DFT results

According to DFT-r2SCAN, Mg3HfTi5O3N6 (C2/m) has a G of 165 GPa and a Young's modulus E of 402 GPa.
According to DFT-r2SCAN, BeSiN₂ (Pca2₁) has a self-trapping energy of the hole polaron of 0.25 eV and a separation between the STH level and the top of the valence band of 1.40 eV.
At the DFT-HSE06 level, Ga₂AlS₄ (R3̄m) shows a theoretical smallest valence-to-conduction band separation at the same k-point of 2.64 eV and a theoretical E_g^SOC of 2.43 eV.
At the r2SCAN+rVV10 level, Cs₂La₆Te₉ (P6₃/mcm) shows a net magnetic moment μ of 0.00 μB/atom.
At the DFT-r2SCAN level, KBa₃MgTa₃N₈ (P2₁/c) shows a density of 6.42 g/cm3 and an atomization energy per atom of 5.67 eV per atom.
According to DFT-r2SCAN, Zn3MoN4 (Pmn21) has a density of 5.97 g/cm3, an energy relative to competing phases of -128 meV atom⁻¹ and an atomization energy per atom of 4.01 eV per atom.
According to band alignment (HSE06, as a correction to r2SCAN+U), the (010) surface of La2NiHfO6 (P21/c) (against: GaAs) (remark: about 1.1 eV less on a face of like energy) has a HSE06 valence band offset (hole barrier) from GaAs of 1.23 eV and a limiting band-offset barrier for carriers from GaAs at the most stable face (HSE06) of 1.23 eV.
According to r2SCAN+rVV10, Sr₉Bi₂Te₆ (P4̄m2) has a density of 5.02 g/cm3, an energy relative to competing phases of 48 meV atom⁻¹ and an atomization energy per atom of 3.93 eV per atom.
At the DFT-r2SCAN level, interstitial H in MoGeSi (I4mm) shows a binding energy of an extra hydrogen atom to the host lattice of -1.07 eV and a volume occupied by a single inserted H atom of 2.9 Å3.
According to RPBE, the (001) surface of LaPd5Al2 (I4/mmm) has an E_ads(H) from RPBE of -0.59 eV.
At the DFT-r2SCAN level, NaGdCd10O8S4 (P1) shows a bulk elastic modulus of 65 GPa.
At the DFT-r2SCAN level, chalcopyrite MgGeAs₂ shows a donor level depth E_C − E_D (hydrogenic model) of 10.3 meV, an effective Bohr radius of a hydrogenic donor of 57.9 Å and a static dielectric constant for point-charge screening of 12.1.
According to DFT-HSE06, luzonite (Cu₃AsS₄) has a theoretical bandgap energy of 0.73 eV. In experiments on it, the band gap is 1.2 eV.
At the a hydrogen-like model (on r2SCAN+rVV10's band mass) level, interstitial H in β-HgS (F-43m) (remark: a hydrogen-like estimate) shows a deepest defect energy level (above the VBM or below the CBM, whichever is closer) of 0.00 eV and a donor ionisation energy (E_C − E_D) of 0.00 eV.
At the DFT-r2SCAN level, the Th₂U₂Hf₅P₁₀ (11̄0) surface (P1̄) shows a surface energy γ of 1.14 J/m^2.
At the r2SCAN+rVV10 level, GaNbSi₂₂O₄₈ (C2) shows a G of 38 GPa and a Young's modulus E of 86 GPa.
According to DFT-PBEsol, Cs₃RbLi₃Te₃ (P4/nmm) has an E_form of -0.94 eV per atom.
According to r2SCAN+rVV10, Pb₃Er₈Bi₅Te₂₄ (Cm) has an E_form of -0.93 eV per atom.
At the DFT-r2SCAN level, the (010) surface of CaAl2S4 (Pnma) shows a surface energy γ of 0.61 J/m^2.
According to r2SCAN+U, Cu2MgO4 (I41/amd) has a theoretical bandgap energy of 1.01 eV.
According to DFT-r2SCAN, neutral Va_O in Ag₃BiAl₄O₁₂ (Im3̄) has a change in net magnetic moment per vacancy of 0.00 μB.
According to DFT-HSE06, Ba₂MoO₅ (Pna2₁) has a theoretical bandgap energy of 4.17 eV.
At the DFT-HSE06 level, Li₃Mg₂NbO₆ (Fddd) shows a theoretical smallest valence-to-conduction band separation at the same k-point of 5.42 eV, a theoretical E_g^SOC of 5.41 eV, a density of 3.82 g/cm3 and an energy relative to competing phases of 20 meV atom⁻¹.
At the DFT-r2SCAN level, Li₂PdPtIn (R3m) shows an atomic volume of 15.6 Å³ per atom.